Computed values

Q: What does DFT-PBEsol give for Fe2GaSb in #4?
A: The density of states within about 0.2 eV of the Fermi energy is 0.949 states/eV per atom, the spin polarization around the Fermi energy is -55.12 % and the largest local magnetic moment (spin contribution) is 1.731 Bohr magnetons.

Q: What does DFT-PBEsol give for Hf3Zn in #25 (on the lattice of Ta3Zn)?
A: The density of states within about 0.2 eV of the Fermi energy is 0.760 states/eV per atom.

Task: estimate the r2SCAN+rVV10 result for PbSi3C3Sn in #156 (-0.8% biaxial strain in the (0001) plane).
Answer: a-axis lattice constant 3.096 Å, cell length c 14.32 Å, calculated density 6.234 g/cm^3, mean NN distance 2.043 Å, shortest center-to-vertex distance in the C coordination polyhedron 1.882 Å and first-shell C bond distance (max.) 1.908 Å

Task: estimate the DFT-r2SCAN result for LaYSc2O6 in P-3m1.
Answer: theoretical band gap 3.70 eV

Q: What does rSCAN give for InGaAl2O6 in R3 (at 7.5 GPa) (remark: doubtful)?
A: The hole effective mass m_h* harmonically averaged over directions is 1.821 mₑ.

Task: estimate the DFT-PBEsol result for NbSiC2 in #115 (Pm order with 67% unlike pairs) (remark: doubtful).
Answer: density of states within about 0.4 eV of the Fermi energy 0.581 states/eV per atom

Task: estimate the DFT-r2SCAN result for hafnium monocarbide in #194 (started as NiAs type).
Answer: density of states within about 0.2 eV of the Fermi energy 0.201 states/eV per atom, mean Fermi velocity ⟨v_F⟩ 5.015 10⁵ m/s, modulus of rigidity (Hill average) 145.3 GPa, Hill Young's modulus E_H 358.7 GPa, relative energy (rocksalt phase = 0) 547.2 meV per atom and ν_H 0.234
Measurements on HfC (Fm-3m) find a shear modulus of 193 GPa (300 K) and a Poisson's ratio of 0.18 (298 K). Measurements on HfC (face-centered cubic, Fm-3m) find a Young's modulus of 425 GPa.

Task: estimate the PET-MAD-S 1.6 (machine-learned potential) result for TaNbMo2 in #10.
Answer: atomic volume 16.8 Å³ per atom

Q: What does DFT-PBE give for KFe2Se3 in #63?
A: The calculated density is 4.248 g/cm^3, the a-axis lattice constant is 9.458 Å, the cell length c is 5.422 Å and the average of the 10 shortest interatomic distances from the K site is 3.643 Å.
When KFe2Se3 (Cmcm) is measured, a = 9.357, b = 11.551, c = 5.627 Å (powder, on the paper's own axes).

Task: estimate the AM05 result for GaInN2 in #12.
Answer: atomic volume 11.2 Å³ per atom

Q: What does WC give for hexagonal zinc(II) selenide?
A: The hole effective mass m_h* harmonically averaged over directions is 0.232 mₑ.
Experiment gives ZnSe (zincblende, F-43m) a hole mass of 0.6 m_e.

Task: estimate the DFT-PBE result for MnRuPtNi9 in #99.
Answer: density of states within about 0.4 eV of the Fermi energy 1.335 states/eV per atom, spin polarization around the Fermi energy -22.63 % and largest local magnetic moment (spin contribution) 3.153 Bohr magnetons

Q: What does SCAN give for cubic perovskite strontium zirconium oxide?
A: The theoretical smallest valence-to-conduction band gap at the same k-point is 4.226 eV.

Q: What does PET-OMAD-S+D3(BJ) (machine-learned potential) give for CsO3Cl in #31 (+4.5% biaxial strain in the (100) plane, other dimensions held)?
A: The strain-induced change in total energy is 7.980 meV per atom and the average in-plane stress (tensile positive) is 1.363 GPa.

Task: estimate the PBE+D3(BJ) result for MoReS4 in P-6m2 (at 1 GPa).
Answer: atomic volume 16.7 Å³ per atom

Q: What does DFT-PBE give for ilmenite zinc tin trioxide?
A: The C33 is 194.3 GPa and the C44 is 18.73 GPa.

Task: estimate the PBE+D4 result for AlGaN2 in #38 (remark: doubtful: it includes the strain energy of another functional's geometry).
Answer: ΔH_f -0.62 eV atom⁻¹

Task: estimate the r2SCAN+SOC result for InBiS2 in P-6m2 (at 3 GPa).
Answer: atomic volume 26.4 Å³ per atom

Q: What does DFT-PBEsol give for Ge7Sn in #156?
A: The C44 is 33.56 GPa.

Q: What does PBE+D2 give for manganese selenophosphate in #12 (on the lattice of MnPTe3)?
A: The largest local magnetic moment (spin contribution) is 2.848 Bohr magnetons.
When unstrained MnPSe3 (R-3) is measured, the ordered moment is 3.6 μB (for Mn, 1.5 K, neutron powder diffraction).

Q: What does optB88-vdW give for TaWS4 in #187 (-1% biaxial strain in the (0001) plane)?
A: The atomic volume is 18.8 Å³ per atom.

Q: What does DFT-PBEsol give for In3GaTe4 in I422?
A: The ΔH_f is -0.21 eV atom⁻¹.

Task: estimate the DFT-PBE result for LAH in #215 (+0.75% biaxial strain in the (110) plane).
Answer: theoretical smallest valence-to-conduction band gap at the same k-point 5.293 eV

Task: estimate the WC result for Rb2AuSbI6 in #123.
Answer: ΔH_f -1.05 eV atom⁻¹